DFT results

| formula | space group | system | functional | remark | result | measured |
|---|---|---|---|---|---|---|
| ScAgS2 | P3m1 | - | DD-RSH-CAM+SOC | - | calculated smallest valence-to-conduction band gap at the same k-point 3.383 eV | - |
| Ru3Ir2Ni2 | R-3m | - | DFT-PBEsol | - | formation energy 0.10 eV atom⁻¹ | - |
| TaNi4Al5 | P4/mmm | - | DFT-r2SCAN | - | a 2.866 Å; lattice parameter c 15.41 Å; crystal density 7.224 g/cm³; mean nearest-neighbour (NN) spacing 2.511 Å | - |
| InGeBi | Cm | - | DFT-PBEsol | - | crystal density 8.553 g/cm³; mean nearest-neighbour (NN) spacing 2.843 Å; a 6.532 Å; unit-cell edge length b 5.784 Å; lattice parameter c 8.403 Å; conventional unit-cell parameter β 104.1 ° | - |
| ScCu2Al3 | P6/mmm | - | DFT-PBEsol | - | crystal density 4.534 g/cm³; mean nearest-neighbour (NN) spacing 2.573 Å; a 5.188 Å; lattice parameter c 3.975 Å; Sc-site bond length averaged over the 18 nearest neighbours 3.177 Å | - |
| RbCrS2O8 | P-3 | - | CHGNet 0.3.0 (machine-learned potential) | - | K0 23 GPa | - |
| V12Cu3Ni | I4/mmm | - | DFT-r2SCAN | - | volume 12.7 A^3/atom | - |
| C5H4N2O3S2 | P-1 | at 4 gigapascals | HSE06+D3 | - | longest center-to-vertex distance in the N coordination polyhedron 1.023 Å; relative change in volume ΔV/V0 -14.47 % | - |
| TaRuCo2 | I4/mmm | (001) in-plane biaxial strain of +0.8% | DFT-r2SCAN | - | near-Fermi-level density of states (DOS, window half-width ≈ 0.2 eV) 0.731 states/eV per atom; average band velocity magnitude at EF 3.228 10⁵ m/s; energy difference ΔE with respect to the unstrained lattice 2.249 meV atom⁻¹; average in-plane normal stress (+ tensile, − compressive) 3.665 GPa | - |
| C10H4N2S2 | P-1 | at 2 GPa | HSE06+D3(BJ) | - | calculated band gap Eg 2.25 eV | - |
| LiNbPt2 | P4/mmm | (001) biaxial strain, ε∥ = +2%, ε⊥ = 0 | BEEF-vdW | - | near-Fermi-level density of states (DOS, window half-width ≈ 0.2 eV) 0.668 states/eV per atom; average band velocity magnitude at EF 4.848 10⁵ m/s; energy difference ΔE with respect to the unstrained lattice 11.38 meV atom⁻¹; average in-plane normal stress (+ tensile, − compressive) 5.139 GPa | - |
| LiCe2OsO6 | P21/c | - | DFT-r2SCAN | - | calculated band gap Eg 0.36 eV | - |
| Sc4MoIr3 | I4/mmm | - | rev-vdW-DF2 | - | formation energy -0.68 eV atom⁻¹ | - |
| LiCo2IO6 | R3 | (10-10) in-plane biaxial strain of +0.75% | DFT-PBEsol | - | calculated smallest valence-to-conduction band gap at the same k-point 0.527 eV | - |
| Ni2GaSnAl | Cm | - | DFT-r2SCAN | - | volume 14.9 A^3/atom | - |
| Ag2SnSe3 | Cmc21 | - | MACE-MPA-0 (machine-learned potential) | - | volume 28.8 A^3/atom | - |
| ZrVCu2Pb4 | P4mm | - | PET-OMat-S (machine-learned potential) | without LO-TO splitting | highest optical phonon frequency at Γ 155 cm-1 | - |
| Ca4TiN4 | P-1 | -2% uniaxial strain along [001] | MACE-MPA-0 (machine-learned potential) | - | energy difference ΔE with respect to the unstrained lattice 1.218 meV atom⁻¹; uniaxial tensile stress (negative in compression) -1.176 GPa | - |
| FeMn2Ni | P2/m | in the FePd2Ni lattice | r²SCAN+SOC | - | near-Fermi-level density of states (DOS, window half-width ≈ 0.2 eV) 0.820 states/eV per atom; largest atomic spin magnetic moment 3.651 μ_B; largest absolute orbital contribution to an atom's magnetic moment 0.055 μ_B | - |
| AuGa | Pnma | - | DFT-r2SCAN | - | crystal density 12.49 g/cm³; mean nearest-neighbour (NN) spacing 2.599 Å; a 6.070 Å; unit-cell edge length b 3.679 Å; lattice parameter c 6.351 Å; average first-shell bond length around the Ga site 2.718 Å | a = 6.267, b = 3.421, c = 6.397 Å (diffraction, on the paper's own axes) |
| Ge2S3H2 | R-3 | (0001) in-plane biaxial strain of -1.5% | HSE06+D3 | - | out-of-plane strain ε⊥ for the (0001) orientation 1.174 % | - |
| ScIn3AlN5 | Imm2 | (001) in-plane biaxial strain of +2% | MACE-MPA-0 (machine-learned potential) | - | volume 14.7 A^3/atom | - |
| Al7P2As3Sb2 | R3m | - | DFT-HSE06 | - | calculated smallest valence-to-conduction band gap at the same k-point 1.207 eV | - |
| Sr2Ca2Sb2S | I4/mmm | +4.5% shear deformation between [001] and [110] | DFT-r2SCAN | - | mh* (harmonic average over directions) 0.382 m0; energy difference ΔE with respect to the unstrained lattice 4.162 meV atom⁻¹; shear stress τ 0.892 GPa | - |
| SrPtSn2Ge | I4mm | in the SrNiSn2Ge lattice | DFT-PBEsol | - | stiffness matrix element C33 153.8 GPa; stiffness matrix element C44 37.14 GPa; ν (Hill average) 0.351; longitudinal sound velocity vl (polycrystalline) 4.137 km/s; speed of sound (shear waves, polycrystal) 1.983 km/s; ΘD (elastic) 236.6 K | - |
| Re4Fe7RhSi4 | P-43m | - | MS-PBEl | doubtful: it includes the strain energy of another functional's geometry | formation energy -0.04 eV atom⁻¹ | - |
| CuAl3As2S2 | P-4m2 | - | PET-OMat-S (machine-learned potential) | without LO-TO splitting | highest optical phonon frequency at Γ 423 cm-1 | - |
| Ba4Sn2Bi5 | P2/m | - | PET-OMat-S (machine-learned potential) | - | volume 39.1 A^3/atom | - |
| body-centered cubic Ta | - | +2.25% shear deformation between [001] and [110] | PET-MAD-S 1.6 (machine-learned potential) | - | energy difference ΔE with respect to the unstrained lattice 1.295 meV atom⁻¹; shear stress τ 1.070 GPa | - |
| Nb4In3 | I4/mmm | - | PET-OMat-S (machine-learned potential) | - | formation energy 0.05 eV atom⁻¹ | - |
| Fe6PtPd | Cm | - | optPBE-vdW | - | near-Fermi-level density of states (DOS, window half-width ≈ 0.4 eV) 1.231 states/eV per atom; spin polarisation in the vicinity of the Fermi level -35.25 %; largest atomic spin magnetic moment 2.604 μ_B | - |
| SiSe2 | P-3m1 | uniaxially strained by -1% along [11-20] | MACE-MPA-0+D3(BJ) (machine-learned potential) | - | volume 20.6 A^3/atom | unstrained SiSe2 (Ibam): volume = 28.28 Å³/atom (diffraction) |